ordered Ga$_{0.4}$Al$_{0.6}$As in #119, at 6 GPa by DFT (PBE) (remark: doubtful) → effective mass of electrons 0.34 mₑ
monoclinic ZrO2 in P21/c by DFT (PBEsol) → effective mass of electrons 1.63 mₑ
K3NaCr2O8 in P-3m1, +2% uniaxial strain along [0001] by DFT (LDA) (remark: doubtful) → effective mass of electrons 4.72 mₑ
Sr2CaMoO6 in Fm-3m, at 4 GPa by DFT (PBE) → effective mass of electrons 0.81 mₑ
wurtzite indium(III) phosphide, -3% biaxial strain in the (11-20) plane by PBE+rVV10L → effective mass of electrons 0.06 mₑ; vs lab value: InP (P63mc): electron mass = 0.078 m_e (nanostructure, along c, magneto-photoluminescence up to 29 T)
BeS$_2$SeZn$_2$ in #156 by PBEsol+D3(BJ) (remark: doubtful) → effective mass of electrons 0.19 mₑ
Al$_3$GaIn$_2$P$_6$ in #8 by DFT (LDA) (remark: doubtful) → effective mass of electrons 0.20 mₑ
O$_6$SnSr$_2$Ti in #99, +2.25% biaxial strain in the (001) plane, other dimensions held by DFT (LDA) (remark: doubtful) → effective mass of electrons 0.66 mₑ
AlN$_4$Sc$_2$Y in #139 by mBJ → effective mass of electrons 0.39 mₑ
AlGaInP$_3$ in #44 by DFT (PBEsol) (remark: doubtful) → effective mass of electrons 0.17 mₑ
AuInK$_6$S$_4$ in #148 by DFT (PBEsol) → effective mass of electrons 1.51 mₑ
AsKLi$_2$O$_4$ in #121 by DFT (PBEsol) → effective mass of electrons 0.54 mₑ
AlInO$_6$Sc$_2$ in #146 by DFT (r2SCAN) → effective mass of electrons 0.49 mₑ
ZrPI, sheet, +3% biaxial strain in its plane by DFT (PBE) → effective mass of electrons 0.66 mₑ
AlCuLa$_4$O$_8$ in #12, +2.4% biaxial strain in the (010) plane by DFT (PBEsol) (remark: doubtful) → effective mass of electrons 1.59 mₑ
GeIn$_8$O$_{16}$Si in #2, at 2 GPa by DFT (PBEsol) → effective mass of electrons 0.21 mₑ
ordered Sn$_{0.5}$Ge$_{0.5}$Se, 2D sheet, +2.4% biaxial strain in its plane by LAK → effective mass of electrons 0.23 mₑ
Be$_4$CdS$_5$ in #119 by DFT (PBEsol) → effective mass of electrons 0.43 mₑ
ordered SnSe$_{0.5}$Te$_{0.5}$, 2D sheet, +2% biaxial strain in its plane by DFT (PBE) (remark: doubtful) → effective mass of electrons 0.10 mₑ
ordered Zr$_{0.5}$Ti$_{0.5}$O$_2$ in #59 by DFT (r2SCAN) → effective mass of electrons 1.02 mₑ
Ba$_2$O$_6$SnZr in #123, -2.4% biaxial strain in the (001) plane by DFT (PBEsol) → effective mass of electrons 0.32 mₑ
InN$_3$ScY in #44 by AM05 → effective mass of electrons 0.38 mₑ
O$_7$TaY$_3$ in #63, at 16 GPa by DFT (PBEsol) (remark: doubtful) → effective mass of electrons 1.18 mₑ
CdS$_2$SeZn$_2$ in #156, -1.2% biaxial strain in the (0001) plane by PBE+D3(BJ) → effective mass of electrons 0.13 mₑ